DFT results

Q: What does r²SCAN give for tetragonal aluminum monoxide in I4/mmm, #139?
A: The enthalpy of formation is -2.59 eV atom⁻¹.

Q: What does r²SCAN give for monoclinic AlB3P3As in Pm, #6?
A: The theoretical minimum direct energy gap is 0.798 eV.

Q: What does r²SCAN give for GaB2P3 in P3m1 (+0.8% biaxial strain in the (0001) plane)?
A: The V/N is 14.5 Å^3/atom.

Task: estimate the r²SCAN result for cubic Sc3MgO in Pm-3m, #221.
Answer: density 3.237 g/cm^3, average nearest-neighbor distance 2.425 Å, lattice parameter a 4.479 Å and average Mg-site bond length (12 nearest neighbors) 3.167 Å

Task: estimate the HSE result for cubic NbOsAs in F-43m, #216 (remark: without LO-TO splitting).
Answer: highest optical phonon frequency at Γ 225 cm-1

Q: What does r²SCAN give for 2H-silver aluminate (applied [11-20]–[0001] shear of +1.12%)?
A: The theoretical E_g is 1.90 eV.
Experiment gives unstrained AgAlO2 (β, cristobalite type) a band gap of 2.83 eV.

Task: estimate the r²SCAN result for tetragonal TiNbO4 in I-4m2, #119 (under uniaxial strain of +1% in the [001] direction).
Answer: V/N 12.4 Å^3/atom

Task: estimate the SCAN result for cubic TiNiCoAl in F-43m, #216 (external pressure of 8 GPa).
Answer: V/N 11.7 Å^3/atom

Task: estimate the GFN1-xTB (tight binding) result for zinc blende SiGe (+0.5% equibiaxial strain in (111)).
Answer: V/N 23.3 Å^3/atom

Task: estimate the HSE result for monoclinic In2Ga2AsP2Sb in P2, #3 ((100) in-plane biaxial strain of +2%, no out-of-plane cell relaxation).
Answer: theoretical minimum direct energy gap 0.389 eV

Task: estimate the GGA-PBEsol result for hexagonal NaCaLuH6 in P-6, #174.
Answer: enthalpy of formation -0.56 eV atom⁻¹

Q: What does HSEsol+SOC give for cubic Zr3TiN in Pm-3m, #221?
A: The VRH Poisson's ratio is 0.251, the longitudinal sound speed in the polycrystalline material is 6.665 km/s, the S-wave velocity of the polycrystalline material is 3.842 km/s and the Debye temperature (elastic) is 487.9 K.

Q: What does GFN1-xTB (tight binding) give for cubic lead diselenide in Pa-3, #205 (+1.2% equibiaxial strain in (111))?
A: The E(ε) − E(0) is 1.630 meV per atom and the average in-plane normal stress (+ tensile, − compressive) is 0.816 GPa.

Q: What does r²SCAN give for hexagonal La2O3 in P-3m1?
A: The average high-frequency dielectric constant is 4.451, the directionally averaged long-wavelength refractive index is 2.110 and the linear birefringence (e-ray index minus o-ray index) is -0.028.
As measured, it has an electronic permittivity of 4 (refractive index squared) and a refractive index of 2.

Q: What does Stillinger-Weber (force field) give for orthorhombic Cd2Hg2SSe2Te in Amm2, #38?
A: The lowest optical phonon frequency at Γ (imaginary shown as negative) is 49.90 cm-1.

Q: What does GGA-PBEsol give for hexagonal diamond Si in P63/mmc (+1.5% biaxial strain in the (10-10) plane) (remark: without LO-TO splitting)?
A: The highest optical phonon frequency at Γ is 496 cm-1.
Experiment gives unstrained Si (4-layer polytype, P63/mmc) a highest zone-centre phonon of 516 cm⁻¹ (powder, Raman at room temperature).

Task: estimate the mBEEF result for rhombohedral Sn7Si in R3m, #160.
Answer: mean density of states in a window of roughly ±0.2 eV centred on E_F 0.048 states/eV per atom

Q: What does r²SCAN give for tetragonal magnesium boron nitride in P4/mmm, #123?
A: The V/N is 10.7 Å^3/atom.
In the lab, Mg3BN3 (P63/mmc) shows a volume of 12.46 Å³/atom (diffraction).

Task: estimate the r²SCAN result for monoclinic Y2SnGe in Pm, #6.
Answer: mean density of states in a window of roughly ±0.4 eV centred on E_F 0.485 states/eV per atom, frequency of the highest optical mode at Γ in the computed cell 195.8 cm-1 and ΔH_mix relative to YSn (Cmcm) and YGe (Cmcm) 28.59 meV per atom

Task: estimate the GGA-PBEsol result for monoclinic Mg2Cd2Se3Te in Pm, #6.
Answer: direction-averaged hole mass m_h (harmonic mean) 0.296 m₀, shear modulus (VRH average) 13.93 GPa, E_VRH 37.92 GPa, VRH Poisson's ratio 0.361 and longitudinal sound speed in the polycrystalline material 3.724 km/s

Q: What does DFT-LDA give for monoclinic CoPb2I6 in C2/m, #12?
A: The maximum spin magnetic moment on a single atom is 1.949 μB.

Q: What does r²SCAN give for orthorhombic indium tantalate in Cmmm, #65 (+4.5% equibiaxial strain in (001))?
A: The theoretical E_g is 2.67 eV.

Q: What does PET-OMat-S (machine-learned potential) give for Co7Al in Fm-3m (-1.5% uniaxial strain along [001]) (remark: without LO-TO splitting)?
A: The highest optical phonon frequency at Γ is 369 cm-1.

Q: What does HSE give for tetragonal AgIr7 in P4/mmm, #123 (-1.5% equibiaxial strain in (110)) (remark: without LO-TO splitting)?
A: The highest optical phonon frequency at Γ is 224 cm-1.

Q: What does HSE give for orthorhombic Hf3VC4 in Pmmm, #47 (remark: doubtful: it includes the strain energy of another functional's geometry)?
A: The enthalpy of formation is -0.81 eV atom⁻¹.

Q: What does DFT-LDA give for monoclinic Sn3GeSe4 in Cm, #8 (external pressure of 0.5 GPa)?
A: The theoretical minimum direct energy gap is 0.839 eV.

Task: estimate the HSE result for rhombohedral BaAg4Sb2 in R-3m, #166 (constrained to the SrAg4Sb2 lattice).
Answer: theoretical E_g 0.00 eV

Q: What does DFT-LDA give for rhombohedral Na2NiO2 in R-3m, #166?
A: The magnetic moment per atom is 0.27 Bohr magnetons per atom.

Task: estimate the r²SCAN+D3(BJ)+SOC result for hexagonal LuZrCu2Ga2 in P-6m2, #187.
Answer: enthalpy of formation -0.53 eV atom⁻¹

Q: What does r²SCAN give for orthorhombic sodium tetrafluoroborate (remark: without LO-TO splitting)?
A: The highest optical phonon frequency at Γ is 1106 cm-1.

Q: What does r²SCAN give for rhombohedral TeSeO6 in R-3, #148 (m/n superlattice, m = 1, n = 1)?
A: The conduction-band effective mass is 0.49 m₀.

Task: estimate the PET-OMat-S (machine-learned potential) result for LiScC in F-43m (+2% uniaxial strain along [111]).
Answer: E(ε) − E(0) 1.649 meV per atom and σ (uniaxial, tension positive) 2.206 GPa